First-principles data

chromium monoxide (CrO) in P42/mmc, biaxially strained by +1.6% in the (001) plane | SCAN | volume: 11.7 Å³ per atom
HfGeSi4N8 in I-4, ε_[001] = +1.5%, uniaxial | PBEsol (remark: doubtful) | hole mass (harmonic mean over directions): 2.078 m_e
nickel (Ni) in Im-3m | LDA | volume: 10.1 Å³ per atom [experiment: Ni (Fm-3m): volume 10.94 Å³/atom (diffraction)]
rock-salt CrN in Fm-3m, -2% uniaxial strain along [111] | PBE (remark: not the ground state) | lattice constant a: 4.139 Å | density: 6.185 g/cm³ | mean distance to the nearest neighbour: 2.070 Å | shortest distance from N to its first shell of neighbours: 2.070 Å | longest distance from N to its first shell of neighbours: 2.070 Å | mean transverse strain: 0.548 % [experiment: unstrained CrN (B1, Fm-3m): density 6.1 g/cm³ (X-ray density); unstrained CrN (Fm-3m): a = 4.151 Å (powder, 295 K, X-ray diffraction)]
ordered Mg0.25Zn0.75O in P3m1, ε_[0001] = -3%, uniaxial | PBEsol (remark: without LO-TO splitting) | highest zone-center phonon frequency: 581 cm⁻¹
InAlO3 in P63/mmc, external pressure of 9 GPa | PBEsol+D3(BJ) | volume: 10.5 Å³ per atom
NiAs-type molybdenum mononitride in P63/mmc, ε_[0001] = -1.2%, uniaxial | PBE | mean transverse strain: 0.346 %
ordered Mg0.5Zn0.5Se in Cm | LDA | mean electron effective mass: 0.13 electron masses
ordered Hf0.5Zr0.5N in R-3m, biaxially strained by -0.75% in the (0001) plane | PBEsol | density of states within about 0.2 eV of the Fermi level: 0.304 states/eV per atom | mean Fermi velocity: 8.601 10⁵ m/s | energy relative to the unstrained cell: 1.980 meV/atom | mean in-plane stress, positive in tension: -3.706 GPa
MnBiGaTe4, sheet | RPBE | density of states within about 0.2 eV of the Fermi level: 0.358 states/eV per atom | spin polarisation near the Fermi level: 4.05 % | largest spin moment on one atom: 3.932 μB
zinc(II) oxide (ZnO), biaxially strained by -0.8% in the (0001) plane | Tersoff (force field) | volume: 11.7 Å³ per atom [experiment: unstrained ZnO (P63mc): volume 11.90 Å³/atom (293 K, diffraction)]
CSi3 in P-4m2 | PET-OMAD-S (machine-learned potential) | volume: 14.6 Å³ per atom
Tl2AuCuO2 in C2/m | PBE+U+D4 (remark: doubtful: it relaxed to a cell whose proportions differ from the given one's by over 8%) | mean electron effective mass: 0.32 electron masses
Ti2N in P42/mnm, on the lattice of Zr2N | revPBE+SOC | density of states within about 0.2 eV of the Fermi level: 0.656 states/eV per atom
Co3Ni2Si10 in R-3m | MACE-MPA-0 (machine-learned potential) (remark: without LO-TO splitting) | highest zone-center phonon frequency: 357 cm⁻¹
ordered MnS0.5Se0.5 in R-3m, biaxially strained by +3% in the (0001) plane | PBEsol | lowest optical phonon at the zone centre (negative if imaginary): 87.55 cm⁻¹
Nb2WTaO8 in Pmmm, lattice fixed to that of Nb2WVO8 | PBE | density of states within about 0.4 eV of the Fermi level: 0.489 states/eV per atom
HfNbSi2O8 in P2 | PBEsol (remark: doubtful) | density of states within about 0.4 eV of the Fermi level: 0.308 states/eV per atom
In2Ga3AlSb6 in P3m1, sheared by +1.5% between the [1-100] and [11-20] axes | PBE+D3(BJ) | energy relative to the unstrained cell: 0.458 meV/atom | shear stress: 0.358 GPa
MnFe2 in P-3m1, biaxially strained by -1.5% in the (0001) plane | PBE | strain normal to the (0001) plane: 1.091 %
ordered Na0.5Li0.5Si in Imm2, external pressure of 3 GPa | PBE | lattice constant a: 4.375 Å | lattice constant b: 6.856 Å | lattice constant c: 6.009 Å | density: 1.587 g/cm³ | mean distance to the nearest neighbour: 2.468 Å | shortest distance from Na to its first shell of neighbours: 2.749 Å
L12 Ni3Pt, +2.25% (001) biaxial strain, out-of-plane dimension fixed | PBE | mean distance to the nearest neighbour: 2.613 Å | shortest distance from Ni to its first shell of neighbours: 2.613 Å | longest distance from Ni to its first shell of neighbours: 2.642 Å
Ga5AlP3As3 in Cm | PET-OMat-S (machine-learned potential) (remark: without LO-TO splitting) | highest zone-center phonon frequency: 413 cm⁻¹
YTaCu2Si4 in P4mm, biaxially strained by +0.8% in the (110) plane | PBE | volume: 16.2 Å³ per atom